DFT results

According to HSE06+D3(BJ), substitutional Te on the Se site (site 2 of 2) in ZrSe₂ (zirconium(IV) selenide) (space group P6₃mc) (site fraction 1/16) has a computed max. energy gap near EF of 0.649 eV and a computed energy of the lowest unoccupied state relative to the highest occupied state of 0.649 eV. Experimentally, undoped ZrSe2 (P-3m1) has a band gap of 1.12 eV (single crystal, optical absorption).
At the r2SCAN level, Ca4Cu8SiGeAs6 (space group I-42m) shows an electronic density of states near the Fermi level (within about 0.4 eV) of 0.268 states/eV per atom and an enthalpy of mixing ΔH_mix from the P-4m2 end members Ca₂Cu₄GeAs₃ and Ca₂Cu₄SiAs₃ of -1.069 meV per atom.
At the HSE06 level, substitutional Ga on the Sn site in Mg₂SnZnO₄ (space group Pm) (site fraction 1/4) shows a ΔE_sub of -0.2 eV.
At the MACE-MPA-0 (machine-learned potential) level, Ni₃Cu₇ (space group C2/m) shows an incompressibility of 142 GPa.
At the PBEsol level, Ge substituting for C (site 7 of 8) in W3Si5C8 (space group Pm) (1 in 16) shows an electronic density of states near the Fermi level (within about 0.4 eV) of 0.358 states/eV per atom.
According to r2SCAN, the (110) facet of ordered AlAs₀.₅Sb₀.₅ (space group Amm2) (slab thickness = 7.7 Å) has a vacuum work function of 4.5 eV.
At the r2SCAN+rVV10 level, WOF3 (space group Cmcm) shows an electronic density of states near the Fermi level (within about 0.2 eV) of 0.762 states/eV per atom.
According to PBEsol+DMFT, the (001) facet of Pd₂In (space group Pnma) (slab thickness = 8.2 Å) has a largest long-lived d-shell local moment in the paramagnetic state of 0.008 μB, a maximum short-time (τ = 0) d-shell moment of 0.653 μB and a m*/m_band of 1.013.
At the LDA level, Al₃B₅N₅P₃ (space group Cm) shows a hole effective mass mh* harmonically averaged over directions of 0.491 mₑ.
According to r2SCAN, the (0001) surface of Ni3S2 (space group R32) (7.0 Å film) has a γ_surf of 1.4 J/m2.
At the SOGGA level, the (100) facet of SrAg₂GaSi (space group I4mm) (slab thickness = 6.7 Å) shows a vacuum work function of 3.7 eV.
According to MACE-MPA-0 (machine-learned potential), the (101) facet of Cu₂ZnBr₄ (space group I-42m) (slab thickness = 14.9 Å) has a γ_surf of 0.0 J/m2.